[r2SCAN meta-GGA] orthorhombic Nb3CN2 [Immm]: DOS within ~0.4 eV of EF = 0.421 states/eV per atom
[DFT (PBEsol)] cubic PaYBa2O6 [Fm-3m] (remark: doubtful): conduction-band effective mass = 8.10 m_0
[DFT-LDA] antiperovskite tetracobalt nitride: total density of states (TDOS) at EF = 1.552 states/eV per atom, DOS spin polarization near EF = -79.39 %, max. atomic spin moment ms = 1.845 Bohr magnetons; vs lab value: Co4N (Pm-3m): ordered moment 1.48 μB (film, for Co, 300 K, XMCD)
[PET-OMat-S (machine-learned potential)] monoclinic Pt2Hf2S7Se [Cm] (remark: without LO-TO splitting): maximum zone-center phonon frequency (no LO-TO splitting) = 354 1/cm
[PBE+D3(BJ)] HfNCl [R-3m], +1% biaxial strain in the (0001) plane: volume per atom = 17 Å³ per atom
[TPSS] Ta3W2Pt5 [P4/mmm]: DOS within ~0.2 eV of EF = 0.697 states/eV per atom
[WC] monoclinic TiZrSi2O8 [Pm]: calculated energy band gap = 4.2 eV
[revPBE] rhombohedral Pt4GeSi3 [R3m] (remark: doubtful: it includes the strain energy of another functional's geometry): formation energy = -0.5 eV per atom
[PET-OMat-S (machine-learned potential)] cubic VHfSi [F-43m]: wavenumber of the lowest-lying optical phonon at the Brillouin zone centre (negative if imaginary) = 153.3 1/cm
[vdW-DF2] orthorhombic dicobalt germanide [Pnma], -2% biaxial strain in the (010) plane: net magnetization = 0.3 Bohr magnetons per atom
[DFT (PBE)] alpha-caustic soda [Cmcm]: calculated energy band gap = 2.8 eV
[PET-OMat-S (machine-learned potential)] hexagonal Cu5Co3Ru2 [P-6m2], +1% biaxial strain in the (10-10) plane: strain-induced change in total energy = 2.239 meV/atom, mean in-plane stress σ∥ (positive = tensile) = 2.913 GPa
[EAM (force field)] Cu3Al5 [Pmm2], -0.75% uniaxial strain along [001]: volume per atom = 13 Å³ per atom
[PET-OMat-S (machine-learned potential)] cubic Mg3AsH3 [Pm-3m]: Hill shear modulus = 34.06 GPa, VRH-averaged elastic modulus E = 82.90 GPa, elastic stiffness coefficient c11 = 102.5 GPa, elastic stiffness coefficient c12 = 22.00 GPa, elastic stiffness coefficient c44 = 30.47 GPa
[PET-MAD-S 1.6 (machine-learned potential)] tetragonal dibarium titanate [I4/mmm]: elastic stiffness coefficient c44 = 48.39 GPa
[DFT (PBE)] orthorhombic Co4La3Si4 [Immm]: lattice parameter a = 4.054 angstrom, cell parameter along the b axis = 4.147 angstrom, unit-cell edge length c = 23.77 angstrom
[r2SCAN meta-GGA] rhombohedral ZnHgSe2 [R3m]: volume per atom = 26 Å³ per atom
[DFT-LDA] rhombohedral GaInAl2O6 [R3]: calculated energy band gap = 3.4 eV
[DFT (PBE)] Ga3InN4 [Cm]: lattice parameter a = 12.20 angstrom, cell parameter along the b axis = 3.302 angstrom, unit-cell edge length c = 5.742 angstrom, mass per unit volume = 6.170 g/cc, mean nearest-neighbour distance = 1.990 angstrom, interaxial angle β in the conventional cell = 117.8 deg
[PBE+D3(BJ)] beta-indium(II) selenide, +1.5% biaxial strain in the (0001) plane: strain-induced change in total energy = 2.752 meV/atom, mean in-plane stress σ∥ (positive = tensile) = 1.054 GPa
[RPBE] tetragonal Ta2NaKO6 [P4/mmm]: formation energy = -2.6 eV per atom
[DFT (PBE)] ScCuMn2S4 [P4/mmm], at 2 GPa: DOS within ~0.2 eV of EF = 0.488 states/eV per atom, DOS spin polarization near EF = 31.69 %, max. atomic spin moment ms = 1.266 Bohr magnetons
[rev-vdW-DF2] 1T-iron dichloride [P-3m1], -3% biaxial strain in the (0001) plane: volume per atom = 19 Å³ per atom; vs lab value: unstrained FeCl2 (R-3m): volume 21.91 Å³/atom (diffraction)
[DFT (PBE)] RbCuMnN2 [P-4m2]: volume per atom = 17 Å³ per atom